DFT results

SevenNet-0 (machine-learned potential) run on Fe2PtNi9 [Cmmm] finished: bulk modulus = 215 GPa
PBE+D3(BJ) run on Hf4TiSe10 [C2/m], Bi incorporated on the Hf sublattice (BiHf) (site 2 of 2), 12.5% Bi (remark: doubtful) finished: density of states within about 0.4 eV of the Fermi level = 0.170 states/eV per atom
PBE+D3 run on AgP2 [P21/c] finished: volume = 18.9 Å³/atom; vs experimental value: volume 18.76 Å³/atom (diffraction)
PBEsol run on (10-10) alpha-nickel(II) sulfide surface, 5.9 Å film finished: mean distance to the nearest neighbour = 2.274 Å, distance between the film's outermost nuclei = 4.695 Å, shortest distance between two atoms = 2.254 Å
HSE06@PBE run on monoclinic gallium oxide finished: calculated band gap = 4.01 eV; vs experimental value: band gap 4.8 eV (approximate)
PBEsol run on (010) HfMoO5 surface [Cm], 3.8 Å film finished: ionization energy = 6.81 eV
r²SCAN run on Sn2PtS3Se3 [Cm] finished: hole mass (harmonic mean over directions) = 0.665 m_e
PBEsol run on orthorhombic barium hydride, Y incorporated on the Ba sublattice (YBa), 1 in 8 (remark: doubtful: the moment doesn't fit the electron count, so bands are partly filled on this k-mesh) finished: net spin moment of the cell = 0.702 μB, largest spin moment on one atom = 0.038 μB
PBE+D3(BJ) run on Sb4Se3Te3 [P2/m] finished: bulk modulus = 39 GPa
TPSS run on CaAsP2 [C2/m] (remark: doubtful: it includes the strain energy of another functional's geometry) finished: formation energy = -0.65 eV/atom
r²SCAN run on LiMg2Ga [Fm-3m], (110) surface, 6.9 Å film (remark: doubtful: it includes the strain energy of another functional's geometry) finished: surface energy = 0.69 J/m2
PBEsol run on rutile CrO2 [P42/mnm], Al substituting for Cr, 1 in 8 finished: density of states within about 0.4 eV of the Fermi level = 0.387 states/eV per atom, spin polarisation near the Fermi level = 98.61 %, net spin moment of the cell = 13 μB, largest spin moment on one atom = 2.001 μB
r²SCAN run on CaCd2C3N6 [C2/m], O incorporated on the N sublattice (ON) (site 1 of 2), 8.33% O finished: lattice constant a = 6.243 Å, lattice constant b = 10.99 Å, lattice constant c = 5.384 Å, mean distance from the doped site to its nearest neighbour = 1.218 Å, change in volume per atom = 2.963 %
r2SCAN+D3(BJ)-ATM run on TiTaSi4 [F222] finished: density of states within about 0.4 eV of the Fermi level = 0.258 states/eV per atom
vdW-DF2 run on (001) Ni3Al4 surface [C2/m], 4.5 Å film (remark: doubtful) finished: density of states within about 0.2 eV of the Fermi level = 0.569 states/eV per atom
PBEsol run on GaAl5As6 [Pmm2], neutral vacancy on the As sublattice (VAs) (site 2 of 4), 24-atom cell (remark: doubtful) finished: net spin moment of the cell = 0.224 μB, largest spin moment on one atom = 0.020 μB
PBE run on In6Ga2P6AsSb [Cm] finished: energy of mixing from In8P6AsSb and Ga8P6AsSb in the Cm structure = 6.383 meV/atom
r2SCAN+rVV10 run on BaIn4, (100) thin film, about 7 Å thick (remark: doubtful) finished: density of states within about 0.2 eV of the Fermi level = 0.684 states/eV per atom
r²SCAN run on Na2LiRh3O6 [C2/m], neutral Li interstitial (Li(i)), 36-atom cell, from the pure elements finished: formation energy = 1.05 eV
PBEsol run on TaNbO5 [Cm] finished: lattice constant a = 12.94 Å, lattice constant b = 3.835 Å, lattice constant c = 3.903 Å, density = 6.068 g/cm³, mean distance to the nearest neighbour = 1.883 Å, β of the conventional cell = 90.49 °
LAK run on HfSnGe2O8 [Cmm2] finished: calculated widest gap near the Fermi level = 2.923 eV, calculated gap between filled and empty levels = 2.923 eV
LDA run on 1T-VTe2 [P-3m1] (remark: doubtful: it includes the strain energy of another functional's geometry) finished: formation energy = -0.25 eV/atom
LDA run on NiSi [Pmmn], (010) surface, 4.9 Å film (remark: doubtful: it includes the strain energy of another functional's geometry) finished: surface energy = 2.04 J/m2
BLYP run on (001) W2Mo surface [I4/mmm], 4.7 Å film finished: work function = 3.34 eV